{"compound": "orthorhombic Zn3Mg2O5", "space_group": "Imm2, no. 44", "method": "MS-PBEl", "hole effective mass m_h* harmonically averaged over directions [m0]": 1.249}
{"compound": "orthorhombic GaInP2", "space_group": "Pmc2_1, no. 26", "observed": "GaInP2 (phase not stated): band gap = 1.83 eV (p-type layer in tandem cell)", "method": "hybrid DFT (HSE06)", "computed energy band gap [eV]": 1.84}
{"compound": "Nb3Rh", "space_group": "Fm-3m", "method": "vdW-DF-cx", "electronic density of states near the Fermi level (within about 0.2 eV) [states/eV per atom]": 0.670, "Fermi-surface average of v_F [10⁵ m/s]": 3.629}
{"compound": "tetragonal VTa2C3", "space_group": "P4/nmm, no. 129", "system": "keeping the Ta2NbC3 lattice", "method": "DFT (r2SCAN)", "electronic density of states near the Fermi level (within about 0.4 eV) [states/eV per atom]": 0.443}
{"compound": "HfIrSb", "space_group": "F-43m", "system": "on the lattice of TiIrSb", "method": "hybrid DFT (HSE06)", "remark": "without LO-TO splitting", "highest optical phonon frequency at Γ [cm-1]": 211}
{"compound": "orthorhombic Be3Hg2S2Te3", "space_group": "Imm2, no. 44", "method": "hybrid DFT (HSE06)", "formation enthalpy [eV per atom]": -0.44}
{"compound": "orthorhombic TaZn2N3", "space_group": "Cmc2_1, no. 36", "method": "DFT-PBEsol", "remark": "without LO-TO splitting", "highest optical phonon frequency at Γ [cm-1]": 829}
{"compound": "orthorhombic GaO", "space_group": "Imm2, no. 44", "method": "DFT-PBEsol", "lowest Γ-point phonon frequency excluding acoustic modes (imaginary reported as negative) [cm-1]": 138.6, "average high-frequency dielectric constant": 4.570, "n_avg (long-wavelength limit, mean over directions)": 2.138}
{"compound": "tetragonal SnMnAg2Se4", "space_group": "I-42m, no. 121", "method": "HISS", "computed energy band gap [eV]": 1.27}
{"compound": "tetragonal CoFe2", "space_group": "I4/mmm, no. 139", "system": "at 8 GPa", "method": "MACE-MPA-0 (machine-learned potential)", "volume [Å3/atom]": 11.3}
{"compound": "trigonal SnGa2Rh2", "space_group": "P-3m1, no. 164", "method": "MS-PBEl", "formation enthalpy [eV per atom]": -0.50}
{"compound": "trigonal Mg2CaP2O8", "space_group": "P-3, no. 147", "method": "DD-RSH-CAM", "computed energy band gap [eV]": 9.81}
{"compound": "hexagonal Ga3Pt2Y", "space_group": "P6/mmm, no. 191", "method": "HSEsol", "computed energy band gap [eV]": 0.00}
{"compound": "hexagonal Ta3MgB8", "space_group": "P6/mmm, no. 191", "method": "PET-OMat-S (machine-learned potential)", "bulk elastic modulus [GPa]": 242}
{"compound": "Mg4GeSe5", "space_group": "I4/m", "method": "HSEsol", "hole effective mass m_h* harmonically averaged over directions [m0]": 0.202}
{"compound": "orthorhombic GaAlFe", "space_group": "Fdd2, no. 43", "method": "DFT (LDA)", "volume [Å3/atom]": 12.3}
{"compound": "NiAu5Pd2", "space_group": "C222", "method": "DFT (r2SCAN)", "computed energy band gap [eV]": 0.00}
{"compound": "orthorhombic TiLi2O3", "space_group": "Cmmm, no. 65", "system": "keeping the Li2ZrO3 lattice", "method": "WC", "remark": "without LO-TO splitting", "highest optical phonon frequency at Γ [cm-1]": 591}
{"compound": "tetragonal Rh3NbTi2", "space_group": "P4/mmm, no. 123", "method": "DFT (r2SCAN)", "electronic density of states near the Fermi level (within about 0.2 eV) [states/eV per atom]": 0.956, "ħω_p (directional average) [eV]": 4.432, "intraband plasma energy for polarisation parallel to the basal plane [eV]": 4.995, "intraband plasma frequency ω_p (E ∥ c) [eV]": 3.004, "⟨ρλ⟩ (orientational average) [10⁻¹⁶ Ω m²]": 9.495, "resistivity–mean free path product in the basal plane [10⁻¹⁶ Ω m²]": 7.931}
{"compound": "tetragonal RhCaSi3", "space_group": "I4mm, no. 107", "method": "hybrid DFT (HSE06)", "electronic density of states near the Fermi level (within about 0.2 eV) [states/eV per atom]": 0.308}
{"compound": "monoclinic AuLaSO2", "space_group": "P2_1, no. 4", "system": "(001) in-plane biaxial strain of -2.4%", "method": "evGW0@r2SCAN", "computed energy band gap [eV]": 3.06}
{"compound": "rhombohedral Na2GeTeO6", "space_group": "R-3, no. 148", "observed": "Na2GeTeO6 (P-31c): volume = 11.96 Å³/atom (diffraction)", "method": "MACE-MPA-0 (machine-learned potential)", "volume [Å3/atom]": 11.0}
{"compound": "orthorhombic CrCuO2", "space_group": "Cmcm, no. 63", "system": "ε = +3% along [100], all other strain components zero", "method": "PET-OMat-S (machine-learned potential)", "remark": "doubtful", "E_strained − E_unstrained [meV atom⁻¹]": 6.729, "tension-positive uniaxial stress [GPa]": 6.357}
{"compound": "TaNiAl2", "space_group": "P4/mmm", "method": "hybrid DFT (HSE06)", "volume [Å3/atom]": 14.1}